Calculations on Ni₆SnGeSi in P6̄, no. 174 with DFT-PBE yield an E_f of -0.32 eV atom⁻¹.

Calculations on ZrGe₂N₄ in R3m, no. 160 (uniaxial strain ∥ [0001]: +1.5%) with DFT-PBEsol yield a length of lattice vector a of 6.007 angstrom, a c of 15.31 angstrom, a volumetric mass density of 6.093 g/cm³, a mean nearest-neighbour (NN) spacing of 1.981 angstrom, a d_min(Ge–first shell) of 1.878 angstrom and a longest center-to-vertex distance in the Ge coordination polyhedron of 2.106 angstrom.

With PBEsol0, we obtain for HgTiO2Cl2 in Pmm2 a theoretical min. direct gap of 3.815 eV.

Calculations on Nb₂W₂Mo in Cm, no. 8 (under biaxial strain of +1.5% in the (001) plane) with DFT-r2SCAN yield a volume per atom of 16.8 A^3/atom.

With RPBE, we obtain for Fe₅B₂Si in I4/mcm, no. 140 (uniaxial strain ∥ [001]: +1.5%) a net magnetization of 1.11 μB per atom. Measurements on Fe5B2Si (I4/mcm) find a net moment of 1.13 μB/atom (at 5 K, from the magnetisation in 5 T, on a polycrystal).

Calculations on SnC in P6₃mc, no. 186 (under an applied pressure of 8 GPa) with PBE+D3(BJ) yield a theoretical min. direct gap of 1.364 eV.

Calculations on ordered In₀.₂₅Ga₀.₇₅N in P3m1, no. 156 with DFT (LDA) yield a volume per atom of 12.2 A^3/atom.

With DFT-PBE, we obtain for AlInNSb in Pmm2, no. 25 a volume per atom of 21.4 A^3/atom.